K2NiPt2Se4 (space group Fmmm) | r2SCAN+rVV10 | density 6.28 g/cm³ | energy above competing phases 30 meV/atom | cohesive energy 4.05 eV/atom
TaNbReB (space group Cmcm) | r²SCAN | net magnetic moment 0.0 μB/atom
Li2ThPb (space group Fm-3m) | r²SCAN | volume 21 Å³/atom
K2V2HCl5 (space group Amm2) | HSE | calculated least direct gap 4.32 eV
CoNi2B2 (space group C2/m) | r²SCAN | density 7.94 g/cm³ | cohesive energy 5.55 eV/atom
WICl2 (space group Cmcm) | r2SCAN+U+rVV10 | largest atomic moment 1.98 μB | magnetisation 0.28 T
ScVO3 (space group Cc), element: V | r2SCAN+U+V (U and V by linear response) | largest moment of an atom by r2SCAN+U+V 1.55 μB
SiH2F2 (space group Fmm2) | optB86b-vdW | density 1.69 g/cm³ | energy above competing phases 22 meV/atom
VReCl6 (space group P312) | r2SCAN+U fit to orders, Monte Carlo | Néel temperature by the fit to orders 101 K
Li2Ti2WOF14 (space group C2) | r2SCAN+rVV10 | net magnetic moment 0.0 μB/atom
HgHfF6 (space group P-6) | HSE | calculated least direct gap 5.73 eV
BiCdSe2Br (space group Pnma) | r2SCAN+rVV10 | volume 27 Å³/atom; vs experimental value: volume 27.14 Å³/atom (293 K, diffraction)